crystal  symmetry  system  theory  remark  result  observed
BaGa2Te4  No. 66  keeping the SrGa2Te4 lattice  DFT-r2SCAN  -  conduction-band effective mass 0.24 m_e  -
C4Ge5Si7  No. 6  +2% [001] uniaxial strain, lateral dimensions fixed  MACE-MPA-0 (machine-learned potential)  -  E_strain 3.423 meV per atom; axial stress under uniaxial loading (tensile positive) 3.430 GPa  -
InMnRh2  No. 123  -  DFT-PBEsol  -  C12 148.4 GPa; C13 150.2 GPa; C33 260.9 GPa; C44 104.3 GPa; highest spin magnetic moment among all atomic sites 3.518 μ_B; Voigt-Reuss-Hill Poisson ratio ν_VRH 0.308  -
AlBaGa6InSr  No. 44  ε_biax = +1% in the (010) plane  DFT-PBEsol  doubtful  mean density of states in a window of roughly ±0.4 eV centred on EF 0.298 states/eV per atom; E_strain 1.008 meV per atom  -
AuRhSe2  No. 194  under +6.75% shear between [0001] and [11-20]  DFT (LDA)  -  E_strain 3.738 meV per atom; shear stress component 0.850 GPa  -
Al4GaSb5  I-4  -  PET-MAD-S 1.6 (machine-learned potential)  -  lowest zone-center optical phonon frequency (negative if imaginary) 70.58 cm^-1  -
O7Sc2Ti2  No. 227  -  DFT-r2SCAN  doubtful  mh* (harmonic average over directions) 1.066 m_e  -
AsCsNa2  No. 225  -  PBEsol+D3  -  mh* (harmonic average over directions) 0.202 m_e; Hill shear modulus 4.16 GPa; Hill-averaged Young's modulus 11.67 GPa; C11 41.81 GPa; C12 9.43 GPa  -
rutile GeO2  No. 136  -0.5% [100] uniaxial strain  DFT-PBEsol  -  atomic volume 9.4 Å3/atom  unstrained GeO2 (P42/mnm): volume 9.23 Å³/atom (diffraction)
TaNbSn4  I422  -  HSE12s  -  computed bandgap energy 0.00 eV  -
Cl8Hg2K2Pd  No. 12  ε_biax = +3% in the (100) plane  DFT-r2SCAN  doubtful  conduction-band effective mass 1.72 m_e  -
FeIrO4  No. 109  -  MACE-MPA-0 (machine-learned potential)  -  atomic volume 11.0 Å3/atom  -
GaGeNaSe4  No. 82  keeping the AgGaGeSe4 lattice  DFT-PBEsol  -  computed lowest direct band-gap energy E_dir 1.570 eV  -
As2LiSrZn  No. 119  -  DFT-PBEsol  -  computed bandgap energy 0.00 eV  -
Ca2N3Ru2  No. 12  -  DFT-PBEsol  -  average distance from the Ru site to its 4 nearest neighbors 2.133 Å  -
C2H8CdN2O4Te2  No. 14  under 8 GPa pressure  rVV10  doubtful: the cell isn't fully relaxed  atomic volume 10.9 Å3/atom  -
FeInRhZr  No. 216  -  MACE-MPA-0 (machine-learned potential)  -  bulk modulus K 136 GPa  -
B2 CoFe  Pm-3m  -  DFT (LDA)  -  mean density of states in a window of roughly ±0.2 eV centred on EF 0.925 states/eV per atom; avg. Fermi velocity vF 3.243 10⁵ m/s; near-EF spin polarization -66.38 %; highest spin magnetic moment among all atomic sites 2.588 μ_B; magnetocrystalline anisotropy energy (positive for an easy axis) 0.000 meV per atom; K_MCA (> 0 for an easy axis) 0.000 MJ/m³  ordered moment 2.9 μB (for Fe, ordered alloy, neutron diffraction and magnetometer); Fe0.5Co0.5 (alloy): magnetic anisotropy constant -0.0068 MJ/m³ (293 K, K1)
CoFePd6  No. 123  -  EAM (force field)  -  atomic volume 14.0 Å3/atom  -
CdSe4Sn3  No. 166  -  DFT-HSE06  doubtful: the gap is so narrow that the bands may be crossed or inverted  computed lowest direct band-gap energy E_dir 0.143 eV  -
Al3BaMg  No. 119  -  DFT-PBEsol  -  lowest zone-center optical phonon frequency (negative if imaginary) 105.9 cm^-1  -
MnP-type GeRh  -  under +2.25% shear between [010] and [001]  optB86b-vdW  -  mean density of states in a window of roughly ±0.2 eV centred on EF 0.485 states/eV per atom; E_strain 1.738 meV per atom; shear stress component 1.615 GPa  -
O2P2Se  No. 139  -  MACE-MPA-0 (machine-learned potential)  -  atomic volume 14.1 Å3/atom  -
Ba3Cu4O8Sr  No. 8  ε_biax = +3% in the (010) plane  DFT-r2SCAN  doubtful  d_max from Cu to its first coordination shell 1.986 Å  -